Simulation summary

compound & symmetry & system & expt. & functional & remark & top zone-centre optical mode [cm⁻¹] \\
\hline
calcium tungsten oxide CaWO₄ & I4₁/a & - & highest zone-centre phonon = 911 cm⁻¹ (room-temperature Raman scattering) & DFT-HSE06 & without LO-TO splitting & 949 \\
chalcostibite CuSbS₂ & - & -1.6% biaxial strain in the (001) plane & CuSbS2 (chalcostibite, Pnma): highest zone-centre phonon = 335 cm⁻¹ (film, Raman) & DFT-HSE06 & without LO-TO splitting & 356 \\